Calculated properties

Compound, Space group, System, Method, Average volume per atom [Å^3/atom], expt.
Zn2GeSiP4, I-42m, -, PET-OMat-S (machine-learned potential), 19.9, -
Ag2Pd3Zn, P4/mmm, -, SevenNet-0 (machine-learned potential), 16.0, -
BaAgBr3, "C2/m, monoclinic", -, DFT (r2SCAN), 34.1, -
Sc3HfGa2C2, P3m1, -, LAK, 17.4, -
Rb3SbSe4, "I-43m, cubic", -, PET-OMAD-S (machine-learned potential), 34.7, -
BaPdTe, P-6m2, -, rev-vdW-DF2, 30.0, -
zinc-blende CuBr, -, P = 1.5 GPa, AM05, 21.4, CuBr (F-43m) at ambient pressure: volume = 23.03 Å³/atom (diffraction)
Zn5S2SeTe2, I-4m2, -, DFT (r2SCAN), 23.6, -
ordered Sn0.6Si0.4, "Imm2, orthorhombic", uniaxially strained by +1% along [010], hybrid DFT (HSE06), 28.7, -
TiCoSi, "P63mc, hexagonal", -, LAK, 13.4, -
V4CrNi, "P4/mmm, tetragonal", -, DFT (r2SCAN), 12.4, -
defect chalcopyrite MnGa2Se4, -, -, DFT (LDA), 23.3, volume = 24.76 Å³/atom (diffraction)
WV4C5, "P-6m2, hexagonal", -, optB86b-vdW, 9.5, -
Sn4Se3Te, R-3m, +0.75% biaxial strain in the (0001) plane, DFT (r2SCAN), 28.6, -
Au3AgZn2, "P4/mmm, tetragonal", -, MACE-MPA-0 (machine-learned potential), 16.8, -
Ti2As, "P4/nmm, tetragonal", -, optB86b-vdW, 15.8, -
Bi3InSe6, "R3m, rhombohedral", -, vdW-DF3-opt2, 28.0, -
TaPt3Zn2, "P4/mmm, tetragonal", -, hybrid DFT (HSE06), 14.9, -
LiNbF6, "C2/m, monoclinic", -, DFT (r2SCAN), 14.1, -
KI2, "R-3m, rhombohedral", -, DFT (r2SCAN), 56.6, -
Sn2Ge3C, "P3m1, trigonal", -1.2% (10-10) biaxial strain, hybrid DFT (HSE06), 22.0, -
TiSn3O8, "C222, orthorhombic", -, rigid-ion Morse (force field), 12.8, -
ScPdGa, "Cmcm, orthorhombic", -, DFT (PBEsol), 16.9, -
In3Ga2Al2P7, I-4m2, -, GFN1-xTB (tight binding), 23.6, -
HfGe2, "Cmcm, orthorhombic", uniaxially strained by +1% along [001], MACE-MPA-0 (machine-learned potential), 17.9, unstrained HfGe2 (Cmcm): volume = 18.03 Å³/atom (diffraction)
Al2Ga4PAs5, "Pmm2, orthorhombic", -, AM05, 22.4, -
paramontroseite VO2, Pnma, -, r2SCAN+rVV10, 10.3, volume = 11.21 Å³/atom (diffraction)
ThOsH6, "R-3m, rhombohedral", P = 2 GPa, PBEsol0, 8.2, -
In2AlN3, "P3m1, trigonal", P = 15 GPa, PBEsol+D3(BJ), 12.4, -
ordered Mg0.5Cd0.25Zn0.25S, "R3m, rhombohedral", -, PBEsol+D3(BJ), 17.2, -
SrB2SiS6, "P1, triclinic", -, MACE-MPA-0 (machine-learned potential), 18.8, -
OsB, "I41md, tetragonal", -, DFT (r2SCAN), 10.4, -